CoZrGe (P4/nmm, tetragonal) | PBEsol | volume: 15.3 Å³/atom
MgK2H4 (I4/mmm, tetragonal) | PBEsol | volume: 15.3 Å³/atom; vs measured: volume 15.82 Å³/atom (diffraction)
ZnFeHf4 (P4/mmm, tetragonal) | r²SCAN (remark: doubtful: a missing or small moment may come from starting with too little spin, or none) | volume: 18.4 Å³/atom
Cu4IrCo3Hf4Sc4 (P-43m, cubic) | PET-OMat-S (machine-learned potential) | volume: 16.4 Å³/atom
CoTa2Si2 (Immm, orthorhombic) | r²SCAN | volume: 13.8 Å³/atom
As2S2O (C2, monoclinic) | r²SCAN+D3(BJ) (remark: doubtful: it relaxed to a cell whose proportions differ from the given one's by over 8%) | volume: 25.0 Å³/atom
Fe2Co (P-3m1) | MACE-MPA-0 (machine-learned potential) | volume: 11.7 Å³/atom
Ba4TeSeI2 (Cmmm, orthorhombic) | PBEsol | volume: 39.1 Å³/atom